Computed values

rhombohedral Al₃La (R-3m, no. 166) by optB86b-vdW => density of states within about 0.4 eV of the Fermi level 0.569 states/eV per atom, energy relative to the P63/mmc structure 56.12 meV/atom
cubic WNb₃O₈ (Pm-3m, no. 221), [111] axis strained uniaxially by +2.4% by PBEsol => density of states within about 0.4 eV of the Fermi level 1.038 states/eV per atom, energy relative to the unstrained cell 2.162 meV/atom, uniaxial stress, positive in tension 3.749 GPa
ScRh2Ge2 (I4/mmm) by TM => density of states within about 0.4 eV of the Fermi level 0.480 states/eV per atom
antiperovskite Sc₃CSn by WC => density of states within about 0.4 eV of the Fermi level 0.476 states/eV per atom
rhombohedral GaIr₃Gd₂ (R-3m, no. 166) by r2SCAN => density of states within about 0.4 eV of the Fermi level 0.568 states/eV per atom, spin polarisation near the Fermi level 7.76 %, largest spin moment on one atom 7.132 μB
spinel V₂MgO₄, [001] axis strained uniaxially by -0.8% by PBEsol+SOC (remark: not the ground state) => density of states within about 0.4 eV of the Fermi level 0.647 states/eV per atom, largest spin moment on one atom 1.744 μB, largest orbital moment on one atom, in size 0.039 μB [experiment: V2MgO4 (Fd-3m): ordered moment 0.47 μB (for V, the component along c, at a low temperature, by neutron diffraction, on a single crystal)]
trigonal Nb₄TeS₇ (P3m1, no. 156) by r2SCAN+D3(BJ) => density of states within about 0.4 eV of the Fermi level 0.523 states/eV per atom, highest zone-centre vibration of the computed cell 385.4 cm⁻¹, energy of mixing from NbTe2 and NbS2 in the P-3m1 structure 8.088 meV/atom
AgPS (Pnma), -1.2% biaxial strain in the (001) plane by SG4 => density of states within about 0.4 eV of the Fermi level 0.064 states/eV per atom, energy relative to the unstrained cell 1.576 meV/atom, mean in-plane stress, positive in tension -1.034 GPa